Q: What does r2SCAN give for Ag7Sb in P-6m2?
A: The shear modulus μ is 23.5 GPa and the E-modulus is 65.1 GPa.

Q: What does r2SCAN give for L10 CoPt in P4/mmm?
A: The shear modulus μ is 98 GPa and the E-modulus is 258 GPa.
Experiment gives CoPt (phase not stated) a Young's modulus of 196.13 GPa (tempered after quenching, partly ordered).

Q: What does r2SCAN give for Ca3PbSn2 in Cmcm?
A: The shear modulus μ is 23 GPa and the E-modulus is 58 GPa.

Q: What does r²SCAN+rVV10 give for InS in Pnma?
A: The shear modulus μ is 18.8 GPa and the E-modulus is 47.1 GPa.

Q: What does r2SCAN give for CaNbN2 in R-3m?
A: The shear modulus μ is 147.3 GPa and the E-modulus is 357 GPa.

Q: What does PBEsol give for URu3C in Pm-3m?
A: The shear modulus μ is 77 GPa and the E-modulus is 212 GPa.

Q: What does r2SCAN give for Ni7Ga9 in P-3m1?
A: The shear modulus μ is 63 GPa and the E-modulus is 166 GPa.

Q: What does r2SCAN give for Nd3TaO7 in C222_1?
A: The shear modulus μ is 77 GPa and the E-modulus is 195 GPa.

Task: estimate the r²SCAN+rVV10 result for RbTlTeO3 in P2_1/c.
Answer: shear modulus μ 10.4 GPa and E-modulus 27.1 GPa

Q: What does r2SCAN give for GdCo4B4 in P4_2/n?
A: The shear modulus μ is 123.4 GPa and the E-modulus is 313 GPa.

Task: estimate the r²SCAN+rVV10 result for Sr2ZnN2 in I4/mmm.
Answer: shear modulus μ 39 GPa and E-modulus 99 GPa

Q: What does r2SCAN give for Mn3GeC in Pm-3m?
A: The shear modulus μ is 62.1 GPa and the E-modulus is 154 GPa.

Q: What does r2SCAN give for Tm6Zn23 in Fm-3m?
A: The shear modulus μ is 50 GPa and the E-modulus is 126 GPa.

Task: estimate the r2SCAN result for CaInAlS4 in I-4.
Answer: shear modulus μ 13.8 GPa and E-modulus 35.8 GPa

Task: estimate the r2SCAN result for Zr3GeO8 in I-42m.
Answer: shear modulus μ 64.2 GPa and E-modulus 175 GPa

Q: What does r2SCAN give for Ho3SbO3 in C2/m?
A: The shear modulus μ is 51 GPa and the E-modulus is 133 GPa.

Q: What does r²SCAN+rVV10 give for Li3Be2I7 in C2?
A: The shear modulus μ is 7.4 GPa and the E-modulus is 19.1 GPa.

Q: What does r2SCAN give for DyRh3B2 in P6/mmm?
A: The shear modulus μ is 114 GPa and the E-modulus is 294 GPa.

Q: What does r2SCAN give for MgF2 in Pa-3?
A: The shear modulus μ is 63 GPa and the E-modulus is 160 GPa.
As measured, MgF2 (P42/mnm) has a shear modulus of 54.7 GPa and a Young's modulus of 138 GPa (298 K).

Task: estimate the r2SCAN result for Ta8Ni8GeSi7 in Pm.
Answer: shear modulus μ 106 GPa and E-modulus 277 GPa

Task: estimate the r2SCAN result for MoAlB MAB phase.
Answer: shear modulus μ 154 GPa and E-modulus 377 GPa
As measured, it has a shear modulus of 151.2 GPa (layered orthorhombic MoAlB, ceramic, 300 K, resonant ultrasound spectroscopy) and a Young's modulus of 372.9 GPa (layered orthorhombic MoAlB, ceramic, 300 K, resonant ultrasound spectroscopy).

Q: What does r2SCAN give for Li2BaCdSb2 in P3m1?
A: The shear modulus μ is 21.8 GPa and the E-modulus is 54.5 GPa.

Q: What does r²SCAN+rVV10 give for KPH2Se2 in C2/c?
A: The shear modulus μ is 4 GPa and the E-modulus is 10 GPa.

Task: estimate the r2SCAN result for NaSrTi2VSiO10 in C2.
Answer: shear modulus μ 43 GPa and E-modulus 113 GPa